Computed values

## NiAl$_{5}$ (C2/m, #12), [100] axis strained uniaxially by -4.5%
PBE results
cell volume per atom: 15 Å3/atom

## Hg4S3Te (I-42m), +1.2% biaxial strain in the (001) plane
PBEsol results
relative change in the (001) interplanar spacing: -1.834 %

## HfSSe (P3m1, #156), +1.5% equibiaxial strain in (0001)
PBE+D3(BJ) results
remark: without LO-TO splitting
top zone-centre optical mode: 295 cm^-1

## NbMoN$_{2}$ (Pnnm, #58)
PBE results
cell volume per atom: 10 Å3/atom

## HfVO$_{4}$ (I$\bar{4}$m2, #119)
PBE results
ρ: 6.455 g/cm³
avg. NN distance r$_{NN}$: 1.967 angstrom
a-axis length: 3.869 angstrom
unit-cell parameter c: 10.09 angstrom
V-site bond length averaged over the 6 nearest neighbours: 1.960 angstrom

## Fe3Ni3C2 (C2), -3% uniaxial strain along [001]
PBE results
total magnetic moment per atom: 0.8 μ_B/atom

## ordered MgSe$_{0.25}$Te$_{0.75}$ (P3m1, #156), +0.75% equibiaxial strain in (0001)
PBE results
remark: without LO-TO splitting
top zone-centre optical mode: 290 cm^-1

## LuIn$_{2}$Si (P4/mmm, #123)
PET-MAD-S 1.6 (machine-learned potential) results
elastic stiffness coefficient c$_{44}$: 27.95 GPa
Poisson's ratio (Hill): 0.303
longitudinal wave speed c$_{L}$ in a polycrystal: 3.586 km s⁻¹
transverse sound velocity v$_{t}$ of the polycrystalline aggregate: 1.907 km s⁻¹
elastic-constant Debye temperature T$_{D}$: 228.9 K

## austenite (Fe)
PBE results
remark: not the ground state
DOS within ~0.2 eV of E$_{F}$: 1.486 states/eV per atom
Fermi velocity averaged over the Fermi surface: 3.761 10⁵ m/s
spin polarization P close to the Fermi level: 13.78 %
modulus of rigidity (Hill average): 139.6 GPa
Young's modulus (Voigt–Reuss–Hill average): 343.3 GPa
elastic stiffness coefficient c$_{11}$: 336.5 GPa
measured: Young's modulus 120 GPa (austenite (fcc), 1185 K, dynamic technique), C11 154 GPa (fcc, 1428 K); Fe (α bcc, Im-3m): shear modulus 82 GPa

## MgCdAlGa3Se8 (R3m)
MACE-MPA-0 (machine-learned potential) results
lowest zone-centre optic mode frequency (negative when imaginary): 43.22 cm^-1

## Ni$_{3}$Al$_{4}$ (C2/m, #12), [010] axis strained uniaxially by +1%
PBEsol results
a-axis length: 11.29 angstrom
unit-cell parameter b: 3.880 angstrom
unit-cell parameter c: 4.729 angstrom
ρ: 4.786 g/cm³
avg. NN distance r$_{NN}$: 2.394 angstrom
min. Ni–1NN distance: 2.377 angstrom

## CaZrPd$_{4}$P$_{4}$ (C2/m, #12)
r²SCAN results
ρ: 7.041 g/cm³
avg. NN distance r$_{NN}$: 2.433 angstrom
a-axis length: 10.70 angstrom
unit-cell parameter b: 4.007 angstrom
unit-cell parameter c: 8.087 angstrom
angle β between the conventional lattice vectors a and c: 112.1 deg

## Al$_{4}$P$_{3}$Bi (Amm2, #38)
PET-OMAD-S (machine-learned potential) results
lowest zone-centre optic mode frequency (negative when imaginary): 40.90 cm^-1

## NbVSe$_{4}$ (P$\bar{6}$m2, #187)
TPSS results
total magnetic moment per atom: 0.2 μ_B/atom

## GeSiO4 (Cmmm), at 8 GPa
PBEsol results
average electron effective mass: 0.35 m_0

## ordered In$_{0.5}$Ga$_{0.5}$N (P$\bar{4}$m2, #115)
RPBE results
calculated E$_{g}$^dir: 0.205 eV
measured: In0.5Ga0.5N (alloy, wurtzite, P63mc): band gap 1.75 eV (film, 295 K, optical absorption)